First-principles data

At the PBE+U level, K2Hf4Cr2O13 (C2/m) shows an average volume per atom of 14 Å^3/atom. At the SevenNet-l3i5 (machine-learned potential) level, Pd2Pt2GeSi3 (#6) (uniaxial strain ∥ [010]: -2.25%) shows an average volume per atom of 16 Å^3/atom. According to SevenNet-0+D3(BJ) (machine-learned potential), Cd2Mn2SeTe3 (Cm) (+1.5% biaxial strain in the (001) plane) has an average volume per atom of 31 Å^3/atom. At the PET-MAD-S 1.6 (machine-learned potential) level, cesium lithium lanthanum chloride (#123) (-1% isotropic strain within the (001) plane) shows an average volume per atom of 31 Å^3/atom. At the PBE+D3 level, GeSiAs2Cl2 (C2) (+0.75% biaxial strain in the (001) plane) shows an average volume per atom of 31 Å^3/atom. According to PBEsol, indium(II) telluride (#194) has an average volume per atom of 30 Å^3/atom. Experiment gives InTe (Fm-3m) a volume of 29.22 Å³/atom (diffraction). According to TPSS, ZnHgSe2 (#156) (+1.6% isotropic strain within the (10-10) plane) has an average volume per atom of 27 Å^3/atom. At the PBEsol level, Mg4VN4 (P-43m) (-1.2% biaxial strain in the (001) plane) shows an average volume per atom of 12 Å^3/atom. According to MACE-MPA-0 (machine-learned potential), NiMnHf2 (#123) has an average volume per atom of 16 Å^3/atom. At the PBE+D3(BJ) level, Mo3TiS8 (#187) shows an average volume per atom of 17 Å^3/atom. At the PBEsol level, TiHfTe4 (#115) shows an average volume per atom of 28 Å^3/atom. According to PET-MAD-S 1.6 (machine-learned potential), Au2CsCl3 (#63) has an average volume per atom of 30 Å^3/atom.